First-principles data

At the hybrid DFT (HSE06) level, VZr₂Te₄ (C2/m) shows a computed band gap of 0.0 eV.

In the lab, bulk ScNbO4 (monoclinic wolframite-type, P2/c) shows a band gap of 4.8 eV (powder, UV-vis diffuse reflectance). At the hybrid DFT (HSE06) level, the (110) surface of ScNbO4 (C2/c) (9.0 Å film) shows a computed band gap of 4.7 eV.

At the TASK level, KRbSb₂S₄(100) (C2) (7.6 Å slab) shows a computed band gap of 2.8 eV.

According to PBEsol+U, VTaMgO₆ (Cm) has a computed band gap of 2.5 eV.

According to DFT (PBEsol), LaPtSbO6 (P312) has a computed band gap of 2.4 eV.

According to DFT (PBEsol), the (100) surface of YMn2Ge2 (I4/mmm) (5.8 Å film) has a computed band gap of 0.0 eV.

At the DFT (r2SCAN) level, the (100) surface of PtNi3Al4 (I4/mmm) (8.2 Å film) shows a computed band gap of 0.0 eV.

In the lab, MgTiO3 (geikielite, R-3) shows a band gap of 3.7 eV. At the DFT (LDA) level, magnesium metatitanate perovskite (Pnma) shows a computed band gap of 2.4 eV.